Simulation summary

- orthorhombic Zr8Ge8Sb2AsTe5 (No. 25): r²SCAN net spin moment 0.00 μB per atom
- monoclinic BaZr2IrTe6 (No. 12): r²SCAN net spin moment 0.00 μB per atom
- hexagonal K2CaAu3As3 (No. 194), neutral Ca-site vacancy: r²SCAN ΔM_tot per vacancy -1.83 Bohr magnetons
- tetragonal LiIn4Al3As6Te2 (No. 81): HSE06 calculated E_gap 1.51 eV
- Ti2Ru2Au2Al (I4/mmm), (001) surface, slab: large: r²SCAN ΔE_F* (r2SCAN) -0.33 eV
- triclinic Sr16AuZr7O32 (No. 2): r2SCAN0 calculated E_gap 2.21 eV
- orthorhombic YSi2 (No. 63): r²SCAN shear elastic modulus 57 GPa, Young's modulus E 140 GPa
- tetragonal TlMg3Hg4Cd8S16 (No. 111): HSEsol calculated E_g^SOC 0.74 eV, crystal density 5.25 g/cm³, energy relative to competing phases 35 meV per atom
- trigonal Ni8AlGe7Te8O48 (No. 149): r2SCAN+U bulk elastic modulus 159 GPa
- monoclinic Bi31MoAs16S32 (No. 6): r2SCAN+rVV10 crystal density 7.16 g/cm³, energy relative to competing phases 54 meV per atom, energy of cohesion 3.18 eV per atom, DOS at E_F 0.00 per eV per atom
- monoclinic Ta7Ni18Pd3 (No. 11): r²SCAN volume 12.5 A^3/atom
- KGaO2 (I-42d): HSE06 volume 15.3 A^3/atom; vs lab value: KGaO2 (Pbca): volume = 15.07 Å³/atom (diffraction)